First-principles data

[r2SCAN+rVV10] La3Bi5O8I8 (Cmm2): V/N = 25.2 Å³/atom
[r2SCAN] Ca₄O₂(CO₄) (P3̄, no. 147): E_f = -2.54 eV/atom
[r2SCAN+rVV10] Cd₄PS₂Cl (I4̄, no. 82): bulk modulus B = 52 GPa
[r2SCAN+rVV10] CsAlTaSi₂N₅ (P3, no. 143): V/N = 18.9 Å³/atom
[HSE06] Li₂CaMgAl₂N₄ (Pc, no. 7): calculated smallest valence-to-conduction band separation at the same k-point = 4.43 eV
[r2SCAN] KHf₂Ta₇C₉ (P4/mmm, no. 123): crystallographic density Dx = 12.13 g/cc, ΔE vs. competing phases = 116 meV atom⁻¹, cohesive energy of the solid = 7.89 eV/atom, density of states at the Fermi level = 0.30 per eV per atom
[r2SCAN] Ba₂Pd (P3̄m1, no. 164): E_f = -0.45 eV/atom
[r2SCAN] Sm₃Y₂Pt₂Pb (Cmcm, no. 63): crystallographic density Dx = 9.51 g/cc, ΔE vs. competing phases = 93 meV atom⁻¹, density of states at the Fermi level = 0.87 per eV per atom
[r2SCAN] HfGe (Fm-3m): V/N = 19.9 Å³/atom
[r2SCAN, over all directions] TiO₂ (Pbcn, no. 60): effective mass of electrons = 2.22 m0 [experimental value: TiO2 (anatase, I41/amd): electron mass 1 m_e (approximate)]
[r2SCAN] Zr₆Co₅Bi₆ (P4̄m2, no. 115), neutral zirconium vacancy, Zr-rich limit: ΔEf = 0.63 eV
[r2SCAN] Zr₅AgGa₃ (P6₃/mcm, no. 193), (112̄2) slab: surface energy γ = 1.67 J/m2
[HSE06] Mg₆Zn₁₄MoTe₃O₃₂ (C2, no. 5): E_f = -1.74 eV/atom
[r2SCAN] ordered Sn₀.₂₅Ge₀.₇₅O₂ (Immm, no. 71): V/N = 10.0 Å³/atom
[derived from HSE06, and from the study of self-trapping (r2SCAN, with the carrier's self-interaction removed), with any spin-orbit correction] Dy₃SbO₆ (I2₁3, no. 199) (remark: 4f levels left out): calculated Eg (incl. any SOC shift) − STH level depth = 1.46 eV
[r2SCAN] SrCaTiO₄ (P4/nmm, no. 129): V/N = 13.0 Å³/atom
[rev-vdW-DF2] L-SbOF: V/N = 16.8 Å³/atom [experimental value: volume 16.62 Å³/atom (diffraction)]
[r2SCAN] CuSe (Cmcm): V/N = 19.6 Å³/atom [experimental value: CuSe (P63/mmc): volume 19.31 Å³/atom (diffraction)]
[r2SCAN+rVV10] RbK₂BiSe₃ (P2₁3, no. 198), (210) slab: surface energy γ = 0.41 J/m2
[r2SCAN+rVV10] Sr₃As₂O (P4/mbm, no. 127): net magnetic moment μ = 0.00 Bohr magnetons per atom
[r2SCAN] CsTlLa2Th2Ti2O12 (Pmma): modulus of elasticity in shear = 33 GPa, modulus of elasticity in tension = 85 GPa
[r2SCAN] Zr₃Pt₂CuInSn₂ (Imm2, no. 44), (051) slab (remark: may be polar): surface energy γ = 1.82 J/m2
[r2SCAN] BaPtSi (P2₁3, no. 198), (210) slab: surface energy γ = 0.98 J/m2
[r2SCAN] Li₂ZrTeO₆ (R3, no. 146), neutral oxygen vacancy: change in net magnetic moment per vacancy = 0.00 Bohr magnetons